Within GGA-PBE, murdochite-type MnNi6O8 (space group Fm-3m, no. 225) (remark: not the ground state) is found to have a magnetization M of 0.92 μ_B/atom.
PbLiSi (space group P63/mmc, no. 194) was studied in r²SCAN, where its cell parameter a equals 4.961 Å, its c equals 5.959 Å, its mass density equals 6.334 g/cm^3 and its mean nearest-neighbour distance equals 2.903 Å.
Within vdW-DF-C09, LiSbOSe (space group R3m) is found to have a CBM effective mass of 0.37 m_e.
NiNd2O4 (space group I4/mmm, no. 139) (-1% (110) biaxial strain) was studied in rigid-ion Morse (force field), where its total energy per atom referenced to zero strain equals 2.395 meV per atom and its mean in-plane stress (negative in compression) equals -2.782 GPa.
Within GGA-PBEsol, an ultrathin sheet of bismuth tellurochloride (BiTeCl) (uniaxially strained by +1.6% along a shortest lattice vector, transverse dimensions unchanged) (remark: doubtful) is found to have an IP of 5.93 eV.
SnAl3Ni4 (space group Im-3m, no. 229) was studied in PET-OMat-S (machine-learned potential), where its lowest zone-center optical phonon frequency (negative if imaginary) equals 86.36 cm⁻¹.
Within PBE+D3(BJ), VNa2F6 (space group P-3m1, no. 164) is found to have a ΔH_f of -2.82 eV/atom.
Within GGA-PBE, TaNb6C7 (space group R-3m) (+1% uniaxial strain along [11-20]) is found to have a cell volume per atom of 11.3 Å³/atom.
Within optB88-vdW, CoPtO2 delafossite (-0.75% (0001) biaxial strain) is found to have an average electron speed at the Fermi level of 5.808 10⁵ m/s.
Within GGA-PBEsol, GeSi5C5Sn (space group R3, no. 146) (+2% (0001) biaxial strain) is found to have a total energy per atom referenced to zero strain of 13.46 meV per atom and a mean in-plane stress (negative in compression) of 8.064 GPa.
Within RPBE, ScGa3O6 (space group Cm, no. 8) is found to have a ΔH_f of -2.08 eV/atom.
Al5Cu (space group Pmmn, no. 59) (pressurized to 4.5 GPa) was studied in PET-OMat-S (machine-learned potential), where its cell volume per atom equals 14.9 Å³/atom.
PbGeCTe (space group R3m, no. 160) was studied in DFT-LDA (remark: doubtful: it includes the strain energy of another functional's geometry), where its ΔH_f equals 0.36 eV/atom.
Sn2CoLi6 (space group P-62m, no. 189) was studied in GGA-PBEsol, where its cell volume per atom equals 17.0 Å³/atom.
Within PET-MAD-S 1.6 (machine-learned potential), Cu3BrI2 (space group Cc, no. 9) is found to have a modulus of rigidity (Hill average) of 13.57 GPa, a Hill Young's modulus E_H of 37.17 GPa, a highest phonon frequency at q = 0 for the cell used in the calculation of 161.6 cm⁻¹ and a relative energy E_rel (reference: Imm2 ordering) of -0.242 meV per atom.
TaSnPt2Se8 (space group P2/m) was studied in DFT-LDA (remark: doubtful: it includes the strain energy of another functional's geometry), where its ΔH_f equals -0.39 eV/atom.
An ultrathin sheet of SnTaS2Se2 was studied in DFT-LDA, where its mean density of states in a window of roughly ±0.2 eV centred on E_F equals 0.410 states/eV per atom.
silica (SiO2) (space group P6222, no. 180) (+2% (10-10) biaxial strain) was studied in DFT-LDA, where its cell volume per atom equals 13.7 Å³/atom. Experimentally, unstrained SiO2 (P6222) has a volume of 13.23 Å³/atom (diffraction).
Within GGA-PBEsol, orthorhombic potassium niobate (Pm starting geometry) is found to have a ΔH_f of -2.72 eV/atom. In the lab, KNbO3 (Amm2) shows a formation enthalpy of -1336 kJ/mol (orthorhombic perovskite, powder, 298 K, oxide melt solution calorimetry with thermochemical cycle).
RuZrN2 (space group R-3m, no. 166) was studied in BLYP, where its cell volume per atom equals 11.3 Å³/atom.
Within DFT-LDA, germanium nitride (Ge3N4) (space group P31c, no. 159) (uniaxial strain ε = +3.6% along [0001]) is found to have a CBM effective mass of 0.26 m_e.
VTa4C5 (space group C2/m, no. 12) was studied in r²SCAN, where its cell volume per atom equals 10.8 Å³/atom.
ordered Hf0.5Zr0.5O2 (space group I41/a, no. 88) was studied in GGA-PBE, where its calculated bandgap energy equals 4.32 eV.
Within PW91, calcium cyanamide (CaCN2) (space group R-3m, no. 166) ([0001], [1-100] shear strain component = +4.5%) is found to have a calculated bandgap energy of 3.63 eV.
Within rVV10, ReMg3H7 (space group P63/mmc, no. 194) is found to have a calculated smallest direct gap of 2.587 eV.
NbCrS4 (space group P-6m2, no. 187) was studied in rVV10 (remark: doubtful), where its cell volume per atom equals 18.4 Å³/atom.
Cd2GeSiN4 (space group Pc) (on the lattice of Cd2SnSiN4) was studied in GGA-PBE, where its mean nearest-neighbour distance equals 1.970 Å and its average Ge-site bond length (4 nearest neighbors) equals 1.922 Å.
Within GGA-PBEsol, NbAlC2 (space group P63mc, no. 186) is found to have a mass density of 4.647 g/cm^3, a mean nearest-neighbour distance of 2.023 Å, a cell parameter a of 3.442 Å, a c of 10.03 Å and an average Nb-site bond length (4 nearest neighbors) of 2.038 Å.
ordered SnS1.25Te0.75 (space group Cm, no. 8) was studied in PBE+D3(BJ), where its mean density of states in a window of roughly ±0.4 eV centred on E_F equals 0.206 states/eV per atom.
Within r²SCAN, Mg3S2Se (space group R3) is found to have a calculated bandgap energy of 3.80 eV.
TaHf3Se7Te (space group P3m1, no. 156) (uniaxial strain ε = +1.5% along [0001]) was studied in GGA-PBE, where its mean density of states in a window of roughly ±0.4 eV centred on E_F equals 0.277 states/eV per atom.
Within GGA-PBE, ordered Mg0.5Zn0.5O (space group P3m1, no. 156) (uniaxial strain ε = -1.5% along [11-20]) is found to have an orientationally averaged effective hole mass (harmonic average) of 0.885 m_e, a total energy per atom referenced to zero strain of 1.133 meV per atom and a uniaxial stress (tension positive) of -1.886 GPa.